DFT results

formula, symmetry, system, expt., functional, remark, result
Sr2AlBiO6, "Fm-3m, cubic", at 6 gigapascals, -, DFT (PBEsol), doubtful, m_h* (harmonic average over directions) 0.904 m0
Cs2AgSbI6, P4/mmm, +2.4% biaxial strain in the (100) plane, -, DFT (PBEsol), doubtful, E(ε) − E(0) 5.407 meV atom⁻¹
RuIrSi4, "R-3m, rhombohedral", -, -, DFT (PBE), doubtful, a-axis length 4.018 Å; c-axis length 19.86 Å
Hf2NbO6, "P-3m1, trigonal", (0001) in-plane biaxial strain of +1.5%, -, MACE-MPA-0 (machine-learned potential), -, volume per atom 10.9 Å^3/atom
InGa4As2Sb3, "R3m, rhombohedral", -, -, r2SCAN+rVV10, doubtful, electronic density of states near the Fermi level (within about 0.2 eV) 0.017 states/eV per atom
ZnGePAs, I212121, +1% uniaxial strain along [010], -, DFT (PBE), -, distance from Ge to its farthest first-shell neighbor 2.462 Å; ⟨ε_⊥⟩ -0.301 %
Sr2HfTiO6, I4/m, -, -, revTPSS, doubtful, electron effective mass m* 0.77 m0
Ga5ScN6, "R3, rhombohedral", with the lattice vectors of Ga5AlN6, -, DFT (PBEsol), -, average nearest-neighbor distance 1.923 Å; mean bond length between the Sc site and its 4 nearest neighbours 2.033 Å
WTiO4, "I-4m2, tetragonal", -, -, DFT (LDA), -, volume per atom 10.5 Å^3/atom
Ba2CaTeO6, "I4/m, tetragonal", -, "Ba2CaTeO6 (perovskite-type, Fm-3m): density = 6.04 g/cm³ (X-ray density)", DFT (PBE), -, density ρ 5.840 g/cm3; average nearest-neighbor distance 2.175 Å; a-axis length 5.997 Å; c-axis length 8.513 Å; mean bond length between the Te site and its 6 nearest neighbours 1.957 Å
KNbSe3, "R3m, rhombohedral", -, -, DFT (r2SCAN), -, volume per atom 27.7 Å^3/atom
tetragonal KNbO3, -, -, -, GW (G0W0@PBE), -, calculated minimum direct energy gap 3.585 eV
MoSi7C8, "R3m, rhombohedral", -, -, PET-OMAD-S (machine-learned potential), -, volume per atom 10.6 Å^3/atom
SnGe3SeTe3, Cm, +2% biaxial strain in the (001) plane, -, DFT (PBE), -, "m_h* (harmonic average over directions) 0.264 m0; E(ε) − E(0) 5.535 meV atom⁻¹; average in-plane normal stress (+ tensile, − compressive) 1.521 GPa"
HfZrO4, P-4m2, -0.75% biaxial strain in the (001) plane, -, DFT (LDA), -, calculated minimum direct energy gap 4.349 eV
Ta6CN2, "P-31c, trigonal", -, -, PET-OMat-S (machine-learned potential), -, heat of formation -0.85 eV atom⁻¹
AuInSe2, "P3m1, trigonal", -, -, DFT (LDA), doubtful, Fermi-surface average of v_F 3.700 10⁵ m/s
GeSi5N8, "I-4, tetragonal", (001) in-plane biaxial strain of +1.6%, -, DFT (PBEsol), -, "E(ε) − E(0) 5.239 meV atom⁻¹; average in-plane normal stress (+ tensile, − compressive) 5.451 GPa"
WMo3Te8, "Pm, monoclinic", -, -, PBE+D3(BJ), -, volume per atom 24.4 Å^3/atom
YPb2TaO6, "Pmm2, orthorhombic", -, -, DFT (PBEsol), -, calculated E_gap 2.04 eV
LiScO2, "R-3m, rhombohedral", -, -, MACE-MPA-0 (machine-learned potential), -, bulk modulus B_0 111 GPa
Al4AsSb3, "I-42m, tetragonal", -, -, DFT (PBEsol), without LO-TO splitting, highest phonon wavenumber at q = 0 (without LO–TO splitting) 347 cm^-1
Sn7PbO8, "Cm, monoclinic", -, -, DFT (LDA), doubtful: it relaxed to a cell whose proportions differ from the given one's by over 8%, volume per atom 16.6 Å^3/atom
WS2, P63/mmc, +2.4% biaxial strain in the (0001) plane, unstrained WS2 (P63/mmc): band gap = 1.49 eV (scanning tunnelling spectroscopy), hybrid DFT (HSE06), -, calculated E_gap 1.24 eV